Simulation summary

Ta2O5 in C2/m / r2SCAN+D3(BJ) / average volume per atom 13.8 Å³ per atom [lab value: Ta2O5 (Pmmm): volume 12.73 Å³/atom (diffraction)]
V2MoPb in Ama2 / SevenNet-0 (machine-learned potential) / average volume per atom 16.3 Å³ per atom
InAgTe2 in P3m1 / MACE-MPA-0 (machine-learned potential) / average volume per atom 35.2 Å³ per atom [lab value: InAgTe2 (I-42d): volume 33.02 Å³/atom (diffraction)]
Al4GaBP6 in Cm, under uniaxial strain of +1% in the [010] direction / PBEsol / average volume per atom 18.9 Å³ per atom
güggenite (Cu2MgO3), under uniaxial strain of -1% in the [100] direction / PET-OMAD-S (machine-learned potential) / average volume per atom 9.9 Å³ per atom [lab value: unstrained Cu2MgO3 (Pmmn): volume 9.94 Å³/atom (diffraction)]
Ti3VC2P2 in P-3m1, +1.2% uniaxial strain along [0001] / PBEsol / average volume per atom 11.9 Å³ per atom
AlGaCo in P4_2/mmc / PBEsol / average volume per atom 14.6 Å³ per atom
RhNi5MnTa in Pmmm / MS1 / average volume per atom 12.0 Å³ per atom
Pt2TaS2Se4 in P3m1, under uniaxial strain of +1% in the [11-20] direction / rev-vdW-DF2 / average volume per atom 21.2 Å³ per atom
ordered Zr0.75Ti0.25Se2 in Cmmm, under uniaxial strain of +3% in the [010] direction / SOGGA / average volume per atom 25.2 Å³ per atom
Sn4AgAu in R-3m / r2SCAN / average volume per atom 25.4 Å³ per atom
φ-In2Ag, under uniaxial strain of -0.75% in the [001] direction / LDA / average volume per atom 20.9 Å³ per atom [lab value: unstrained In2Ag (I4/mcm): volume 22.17 Å³/atom (diffraction)]
Hf5Ru4Co in P4/mmm / MACE-MPA-0 (machine-learned potential) / average volume per atom 16.8 Å³ per atom
Sc2RuAu in Fm-3m / LAK / average volume per atom 18.5 Å³ per atom
WCrFe in Imma / PBEsol / average volume per atom 12.2 Å³ per atom
SnCd6S3Se4 in Cm, -1% biaxial strain parallel to (001) / r2SCAN / average volume per atom 22.2 Å³ per atom
Co12MoTaTi2 in Fmm2 / MACE-MPA-0 (machine-learned potential) / average volume per atom 11.9 Å³ per atom
Sr2NaKCl6 in R3 / HSE06 / average volume per atom 31.6 Å³ per atom
HgTe in P6_3/mmc / PET-OMAD-S (machine-learned potential) (remark: doubtful: it relaxed to a cell whose proportions differ from the given one's by over 8%) / average volume per atom 32.9 Å³ per atom [lab value: HgTe (F-43m): volume 34.01 Å³/atom (diffraction)]
PbSnPd4Sc4 in P4/mbm / r2SCAN / average volume per atom 19.3 Å³ per atom
C12H4F4Cl2Se2 in P-1, -1.5% uniaxial strain along [010] / rVV10 / average volume per atom 13.2 Å³ per atom
Zn6AgTa in P4/mmm / BEEF-vdW / average volume per atom 15.8 Å³ per atom
Zr3S4Te2 in C2/m / rVV10 / average volume per atom 27.0 Å³ per atom
ZrTi2Se5Te in P3m1, +1.5% biaxial strain parallel to (0001) / rev-vdW-DF2 / average volume per atom 24.0 Å³ per atom
W2MoSe3STe2 in P1, P1 order with 46% unlike pairs / PET-OMat-S+D3(BJ) (machine-learned potential) / average volume per atom 21.0 Å³ per atom
InWO4 in Cmmm, under uniaxial strain of +1% in the [010] direction / PBEsol / average volume per atom 12.2 Å³ per atom
Cr3C2 in Cmcm, under uniaxial strain of -1.2% in the [010] direction / HSE06 / average volume per atom 8.5 Å³ per atom [lab value: unstrained Cr3C2 (Pnma): volume 8.98 Å³/atom (diffraction)]
2H-VS2 / rev-vdW-DF2 / average volume per atom 17.0 Å³ per atom
V2ZrS4 in Cm / r2SCAN / average volume per atom 18.5 Å³ per atom
Si13C in Imm2, 20 GPa / MACE-MPA-0 (machine-learned potential) (remark: doubtful: it relaxed to a cell whose proportions differ from the given one's by over 8%) / average volume per atom 15.8 Å³ per atom
AuBa2Se2Br in R-3m / r2SCAN / average volume per atom 39.2 Å³ per atom
NbVN in P4/nmm / AM05 / average volume per atom 11.4 Å³ per atom